Q: What does MACE-MPA-0 (machine-learned potential) give for a neutral vacancy on the Ga sublattice in zinc-blende gallium monoarsenide (54-atom cell, As-rich)?
A: The defect formation energy is 1.34 eV.

Task: estimate the AM05 result for a neutral vacancy on the S sublattice (site 2 of 2) in monoclinic Cd₅S₂SeTe₂ in Cm, No. 8 (30-atom cell).
Answer: theoretical widest gap near the Fermi level 0.290 eV and theoretical gap between filled and empty levels 0.290 eV

Task: estimate the RPBE result for a neutral vacancy on the Si sublattice (site 1 of 2) in tetragonal ordered Ge₀.₅Si₂.₅N₄ in I4̄, No. 82 (28-atom cell, from the pure elements) (remark: doubtful: it includes the strain energy of another functional's geometry).
Answer: defect formation energy 9.47 eV

Task: estimate the PW91 result for the (010) surface of MgZnO2 in C2/m (6.0 Å film).
Answer: ionization energy 4.60 eV

Task: estimate the HSE06@PBE result for monoclinic MgCdZn₆O₈ in Cm, No. 8.
Answer: theoretical band gap 2.41 eV

Task: estimate the optB88-vdW result for As substituting for Sn in AuSn in Cmcm (under -1.5% of biaxial strain in the (11-20) plane, 1 in 16).
Answer: density of states within about 0.4 eV of the Fermi level 0.351 states/eV per atom

Q: What does DFT-PBEsol give for BaSrTi2O6 in P4/mmm?
A: The volume is 12.2 Å³/atom.

Q: What does DFT-PBEsol give for the (100) surface of TiMoN in Imma (6.2 Å film)?
A: The surface energy is 2.26 J/m2.

Q: What does DFT-PBE give for the (11-20) surface of HfZr in P-6m2 (9.5 Å film) (remark: doubtful)?
A: The density of states within about 0.2 eV of the Fermi level is 0.852 states/eV per atom.

Task: estimate the r2SCAN+SOC result for a neutral Hf vacancy (site 1 of 2) in Hf3Ti2N5 in R-3m (40-atom cell, from the pure elements) (remark: doubtful: it includes the strain energy of another functional's geometry).
Answer: defect formation energy 2.05 eV

Task: estimate the DFT (LDA) result for N substituting for O (site 3 of 6) in orthorhombic TaVO₅ in Pmm2, No. 25 (10% N) (remark: doubtful: the moment doesn't fit the electron count, so bands are partly filled on this k-mesh).
Answer: net spin moment of the cell 0.714 μB and largest spin moment on one atom 0.361 μB

Task: estimate the DFT-PBEsol result for the (1 1 0) surface plane of half-Heusler ZrCoBi (11.0 Å film).
Answer: electron affinity 3.92 eV

Task: estimate the DFT (LDA) result for the (0 1 0) surface plane of M'-yttrium orthotantalate in P2/c, No. 13 (16.6 Å film) (remark: doubtful: it includes the strain energy of another functional's geometry).
Answer: surface energy 1.05 J/m2

Task: estimate the AM05 result for the (100) surface of Ru2GeSi in P21 (14.3 Å film) (remark: doubtful: it includes the strain energy of another functional's geometry).
Answer: surface energy 2.02 J/m2

Task: estimate the SevenNet-0 (machine-learned potential) result for SrCeO3 in P3m1.
Answer: energy of formation -3.15 eV/atom
In experiments on SrCeO3 (Pnma), the formation enthalpy is -1687 kJ/mol (298.15 K, solution calorimetry in HCl + KI).

Task: estimate the MACE-MPA-0 (machine-learned potential) result for N substituting for O (next to 3 Cd and 1 Zn) in rhombohedral ordered Cd₀.₅Zn₀.₅O in R3m, No. 160 (1 in 14).
Answer: substitution energy 4.34 eV